| Crystal | Space group | System | Theory | Remark | Result | experiment |
|---|---|---|---|---|---|---|
| Rb4IrO4 | C2/m | neutral Ir monovacancy (V(Ir)), 36-atom simulation cell | r2SCANh | doubtful: the moment doesn't fit the electron count, so bands are partly filled on this k-mesh | calculated largest gap near EF 0.563 eV; calculated energy of the lowest unoccupied state relative to the highest occupied state 0.000 eV; total magnetic moment per cell 12.75 Bohr magnetons; largest local spin magnetic moment μ_spin 1.391 Bohr magnetons | - |
| PH4I | P4/nmm | - | rVV10 | - | calculated largest gap near EF 3.591 eV; calculated energy of the lowest unoccupied state relative to the highest occupied state 3.591 eV | - |
| In2Ga2PAs3 | Cmm2 | Zn dopant on an In site (Zn(In)), on 1 of 8 sublattice sites | hybrid DFT (HSE06) | - | calculated largest gap near EF 0.880 eV; calculated energy of the lowest unoccupied state relative to the highest occupied state 0.000 eV | - |
| Cu3NbS2Te2 | Cmm2 | - | r2SCANh | - | calculated largest gap near EF 1.737 eV; calculated energy of the lowest unoccupied state relative to the highest occupied state 1.737 eV | - |
| CaY2O4 | Cmcm | Bi dopant on an Y site (Bi(Y)), on 1 of 8 sublattice sites | WC | - | calculated largest gap near EF 2.449 eV; calculated energy of the lowest unoccupied state relative to the highest occupied state 2.449 eV | - |
| Cs4Cl3Br | Pm-3m | - | evGW@r2SCAN | - | calculated largest gap near EF 7.717 eV; calculated energy of the lowest unoccupied state relative to the highest occupied state 7.717 eV | - |
| Hf2Zr2SSe7 | P3m1 | - | HSE06+D3(BJ) | - | calculated largest gap near EF 1.023 eV; calculated energy of the lowest unoccupied state relative to the highest occupied state 1.023 eV | - |
| PbBAsO5 | P31 | - | PBEsol0 | - | calculated largest gap near EF 5.834 eV; calculated energy of the lowest unoccupied state relative to the highest occupied state 5.834 eV | - |
| InGaAlSb3 | Cm | - | GW (G₀W₀@r2SCAN) | - | calculated largest gap near EF 1.021 eV; calculated energy of the lowest unoccupied state relative to the highest occupied state 1.021 eV | - |
| In2Ga5Sb7 | I-4m2 | Al dopant on a Ga site (Al(Ga)) (site 2 of 3), on 1 of 10 sublattice sites | HISS | - | calculated largest gap near EF 0.851 eV; calculated energy of the lowest unoccupied state relative to the highest occupied state 0.851 eV | - |
| Y3Sc2InN6 | Cm | C dopant on a N site (C(N)) (next to 2 In, 3 Sc and 1 Y), on 1 of 12 sublattice sites | hybrid DFT (HSE06) | - | calculated largest gap near EF 1.165 eV; calculated energy of the lowest unoccupied state relative to the highest occupied state 0.000 eV | - |
| K2NiF4-type dicalcium silicate | - | Ru dopant on a Si site (Ru(Si)), on 1 of 5 sublattice sites | AK13 | - | calculated largest gap near EF 1.820 eV; calculated energy of the lowest unoccupied state relative to the highest occupied state 0.552 eV | - |
| GaAl7P8 | P3m1 | neutral Al-on-P antisite (site 3 of 8), 48-atom cell | hybrid DFT (HSE06) | doubtful: the moment doesn't fit the electron count, so bands are partly filled on this k-mesh | calculated largest gap near EF 0.765 eV; calculated energy of the lowest unoccupied state relative to the highest occupied state 0.000 eV; total magnetic moment per cell 1 Bohr magnetons; largest local spin magnetic moment μ_spin 0.099 Bohr magnetons | - |
| KAuI4O12 | P1 | Sn dopant on an I site (Sn(I)) (site 3 of 4), 12.5% Sn doping | CAM-B3LYP | doubtful | calculated largest gap near EF 4.220 eV | - |
| fergusonite yttrium niobate | C2/c | C dopant on an O site (C(O)) (4-fold site), on 1 of 16 sublattice sites | hybrid DFT (HSE06) | - | calculated largest gap near EF 2.301 eV; calculated energy of the lowest unoccupied state relative to the highest occupied state 2.301 eV; total magnetic moment per cell 2 Bohr magnetons | undoped YNbO4 (C2/c): band gap 4.4 eV (transmittance) |
| SiO2 | Ibam | - | B1WC | - | calculated largest gap near EF 7.422 eV; calculated energy of the lowest unoccupied state relative to the highest occupied state 7.422 eV | SiO2 (phase not stated): band gap 9.0 eV (300 K) |
| Ba2SrCaTe4 | P2/m | - | MN15 | - | calculated largest gap near EF 3.312 eV; calculated energy of the lowest unoccupied state relative to the highest occupied state 3.312 eV | - |
| AgGeTaO5 | C2/c | neutral Ge monovacancy (V(Ge)), 32-atom simulation cell | hybrid DFT (HSE06) | - | calculated largest gap near EF 3.389 eV; calculated energy of the lowest unoccupied state relative to the highest occupied state 0.459 eV | - |
| Ga3Al2N5 | Imm2 | Pb dopant on a Ga site (Pb(Ga)) (site 1 of 2), on 1 of 15 sublattice sites | hybrid DFT (HSE06) | - | calculated largest gap near EF 2.132 eV; calculated energy of the lowest unoccupied state relative to the highest occupied state 0.696 eV; total magnetic moment per cell 1 Bohr magnetons; largest local spin magnetic moment μ_spin 0.193 Bohr magnetons | Al0.4Ga0.6N (alloy, wurtzite, P63mc): band gap 4.22 eV (film, 295 K, optical transmission) |
| Mo4SSeTe6 | Cm | - | hybrid DFT (HSE06) | - | calculated largest gap near EF 0.746 eV; calculated energy of the lowest unoccupied state relative to the highest occupied state 0.746 eV | - |
| NiBi2F8 | - | Pb dopant on a Bi site (Pb(Bi)) in a sheet, on 1 of 6 sublattice sites | r2SCAN+rVV10 | not the ground state | calculated largest gap near EF 2.134 eV; calculated energy of the lowest unoccupied state relative to the highest occupied state 0.471 eV | - |
| H2MoO3Cl2 | Pmn21 | W dopant on a Mo site (W(Mo)), on 1 of 4 sublattice sites | DD-RSH-CAM | - | calculated largest gap near EF 4.401 eV; calculated energy of the lowest unoccupied state relative to the highest occupied state 4.401 eV | - |
| PbZrO3 | Imma | neutral O vacancy (site 1 of 2), 30-atom cell | hybrid DFT (HSE06) | doubtful: the cells may differ in a second way, such as a distortion that only some of them made, so their differences needn't come from the stated change | calculated largest gap near EF 1.700 eV; calculated energy of the lowest unoccupied state relative to the highest occupied state 1.408 eV | - |
| ilmenite-type LiNbO3 | R-3 | Ni substituting for Li, 1 in 8 | DSH | - | calculated largest gap near EF 5.641 eV; calculated energy of the lowest unoccupied state relative to the highest occupied state 0.000 eV; total magnetic moment per cell 1 Bohr magnetons; largest local spin magnetic moment μ_spin 1.834 Bohr magnetons | undoped LiNbO3 (R3c): optical gap 3.78 eV |
| ScIn2N3 | Cc | Pb substituting for In (site 2 of 2), 1 in 12 | hybrid DFT (HSE06) | - | calculated largest gap near EF 1.829 eV; calculated energy of the lowest unoccupied state relative to the highest occupied state 0.000 eV | - |
| AuAsO3 | C2/m | neutral O monovacancy (V(O)) (2-fold site), 30-atom simulation cell | hybrid DFT (HSE06) | - | calculated largest gap near EF 0.457 eV; calculated energy of the lowest unoccupied state relative to the highest occupied state 0.457 eV | - |
| MgAl2O4 | Cmcm | Pt substituting for Al, 1 in 12 | r2SCAN+D3(BJ) | doubtful | calculated largest gap near EF 1.794 eV | - |
| RbLiCl2 | P4/nmm | - | evGW0@r2SCAN | - | calculated largest gap near EF 7.996 eV; calculated energy of the lowest unoccupied state relative to the highest occupied state 7.996 eV | - |
| NiGaAlO4 | Imma | In dopant on a Ga site (In(Ga)), on 1 of 4 sublattice sites | r2SCAN+rVV10 | not the ground state | calculated largest gap near EF 1.745 eV; calculated energy of the lowest unoccupied state relative to the highest occupied state 1.745 eV | - |
| silicon disulfide (SiS2) | - | Ga dopant on a Si site (Ga(Si)) in a sheet, 11.1% Ga doping | WC | - | calculated largest gap near EF 1.167 eV; calculated energy of the lowest unoccupied state relative to the highest occupied state 0.000 eV | - |
| rhombohedral perovskite BiAlO3 | - | - | DSH | - | calculated largest gap near EF 4.487 eV; calculated energy of the lowest unoccupied state relative to the highest occupied state 4.487 eV | - |
| MgZnGa2Al2O8 | Imm2 | - | DFT (PBEsol) | - | calculated largest gap near EF 3.487 eV; calculated energy of the lowest unoccupied state relative to the highest occupied state 3.487 eV | - |